Computed values

crystal & space group & system & functional & remark & result & measured \\
\hline
CsLiSn4Cl10 & I422 & - & HSE06@PBE & - & computed smallest direct gap 3.765 eV & - \\
rutile manganese(IV) oxide & - & +1.5% biaxial strain in the (001) plane & MACE-MPA-0 (machine-learned potential) & - & energy relative to the unstrained cell 3.374 meV/atom; mean in-plane stress, positive in tension 3.550 GPa & - \\
Ir3Pd5 & P4/mmm & - & SevenNet-l3i5 (machine-learned potential) & - & volume 15.1 Å³ per atom & - \\
Mg3S2Se & Cc & - & PET-OMAD-S+D3(BJ) (machine-learned potential) & - & volume 22.9 Å³ per atom & - \\
Ag2HgSiS3Se & Cm & - & DFT (r2SCAN) & - & mean electron mass 0.18 electron masses & - \\
gallium orthotantalate (GaTaO4) & Imm2 & - & DFT (PBEsol) & - & mean electronic relative permittivity 5.256; long-wavelength refractive index (mean over directions) 2.293 & - \\
C18H10Cl2O2S2 & P-1 & - & HSE06+D3(BJ) & - & computed band gap 2.04 eV & optical gap 2.08 eV (295 K, optical spectroscopy) \\
UNi2P2 & I4/mmm & +2.25% uniaxial strain along [110], other dimensions held & PBEsol+SOC & - & net moment 0.29 μB per atom & - \\
CoPt5Zn4 & P4/mmm & +1% biaxial strain in the (001) plane, other dimensions held & hybrid DFT (HSE06) & - & computed band gap 0.00 eV & - \\
Mo3Si2 & P4/mbm & - & hybrid DFT (HSE06) & - & elastic constant C33 345.9 GPa; elastic constant C44 163.5 GPa; Poisson's ratio (Hill average) 0.326; longitudinal speed of sound in a polycrystal 6.901 km/s; transverse speed of sound in a polycrystal 3.507 km/s; elastic Debye temperature 485.2 K & - \\
BaMg2Si2O7 & C2/c & +1% uniaxial strain along [100] & hybrid DFT (HSE06) & - & computed band gap 6.43 eV & - \\
CaRhCl6 & R-3 & - & SevenNet-l3i5 (machine-learned potential) & - & elastic constant C44 14.60 GPa; Poisson's ratio (Hill average) 0.265; longitudinal speed of sound in a polycrystal 3.201 km/s; transverse speed of sound in a polycrystal 1.812 km/s; elastic Debye temperature 204.5 K & - \\
K2SrZn2S4 & C2/m & - & RS-DDH & - & computed band gap 3.86 eV & - \\
Ba3SiSe & Imma & - & DFT (PBEsol) & - & bulk modulus 26 GPa & - \\
Y2OsPt3Si4 & P-4m2 & +2.4% biaxial strain in the (001) plane & DFT (r2SCAN) & - & computed band gap 0.00 eV & - \\
Ga3PAsSb & P3m1 & P3m1 order with 25% unlike pairs & r2SCAN-L & doubtful: it includes the strain energy of another functional's geometry & energy relative to the P3m1 order with 33% unlike pairs -0.107 meV/atom & - \\
WTiCrC3 & P-6m2 & P-6m2 order with 14% unlike pairs & PET-OMat-S (machine-learned potential) & - & shear modulus (Hill average) 189.7 GPa; Young's modulus (Hill average) 467.4 GPa; highest zone-centre vibration of the computed cell 747.6 cm⁻¹; energy relative to the P3m1 order 0.876 meV/atom; Poisson's ratio (Hill average) 0.232; longitudinal speed of sound in a polycrystal 7.755 km/s & - \\
Ce2O2Cl5 & Cmmm & -0.75% biaxial strain in the (010) plane & MS0 & - & energy relative to the unstrained cell 1.499 meV/atom; mean in-plane stress, positive in tension -1.107 GPa & - \\
NbCrPt6 & P4/mmm & - & SevenNet-l3i5 (machine-learned potential) & - & lowest optical phonon at the zone centre (negative if imaginary) 31.48 cm⁻¹ & - \\
C12H12O4 & C2/m & - & r2SCAN+D3(BJ) & - & lattice constant a 12.57 Å; lattice constant b 6.217 Å; lattice constant c 6.121 Å; density 1.529 g/cm³; mean distance to the nearest neighbour 1.150 Å; β of the conventional cell 90.32 ° & a = 13.58, b = 6.437, c = 5.895 Å (single crystal, 293 K, single-crystal X-ray diffraction, on the paper's own axes) \\
NbW2Mo8 & C2/m & -2.4% biaxial strain in the (010) plane & DFT (PBEsol) & - & density of states within about 0.4 eV of the Fermi level 0.550 states/eV per atom; energy relative to the unstrained cell 31.70 meV/atom; mean in-plane stress, positive in tension -13.99 GPa & - \\
Mg3S2Te & P-3m1 & - & CHGNet 0.3.0 (machine-learned potential) & - & volume 20.7 Å³ per atom & - \\
CuCoBr2I2 & P1 & - & DFT (LDA) & doubtful: it includes the strain energy of another functional's geometry & energy of formation -0.41 eV per atom & - \\
La2Zn17 & R-3m & - & HSE12s & - & computed band gap 0.00 eV & - \\